* TiMoCu$_2$ intermetallic [Imm2]: WC density of states within about 0.2 eV of the Fermi energy 1.141 states/eV per atom, Fermi velocity averaged over the Fermi surface 1.850 10⁵ m/s
* titanium indium nitride (Ti$_3$InN$_2$) [P6$_3$/mmc]: HSE06 theoretical electronic band gap 0.0 eV
* scandium aluminum silver selenide (Sc$_2$Al$_3$AgSe$_8$) [Imm2]: HSE06 formation energy -1.2 eV atom⁻¹
* ordered Sc$_{0.6}$Ga$_{0.2}$In$_{0.2}$N [Imm2]: SevenNet-0 (machine-learned potential) volume 12 Å3/atom
* lead tin sulfide (Pb$_3$SnS$_4$) [C2/m], +0.75% equibiaxial strain in (001): HSE06 theoretical lowest direct bandgap 0.642 eV
* A15 niobium-germanium, +1.5% strain applied along the [110] axis: PBEsol volume 17 Å3/atom; vs experimental value: unstrained Nb3Ge (Pm-3n): volume = 17.25 Å³/atom (diffraction)
* silver sodium tin iodide (AgNaSn$_2$I$_6$) [R3]: r2SCAN formation energy -0.8 eV atom⁻¹
* ordered Ta$_{0.5}$Nb$_{0.5}$Pt [C2/m]: mBEEF density of states within about 0.4 eV of the Fermi energy 0.759 states/eV per atom
* SnGe$_4$C [I-4m2]: r2SCAN (remark: doubtful: the average over energy may be far from the value at the Fermi level itself, and can even change the other way) density of states within about 0.2 eV of the Fermi energy 0.166 states/eV per atom
* Hg$_4$Cu intermetallic [I4/mmm]: BEEF-vdW (remark: doubtful: it relaxed to a cell whose proportions differ from the given one's by over 8%) volume 26 Å3/atom
* cadmium silicon phosphide [I-42d]: HSE06 lowest zone-center optical phonon frequency (negative if imaginary) 70.66 cm^-1
* ordered VW$_{0.5}$Mo$_{0.5}$ [Fm-3m], P = 1.5 GPa: PBEsol volume 14 Å3/atom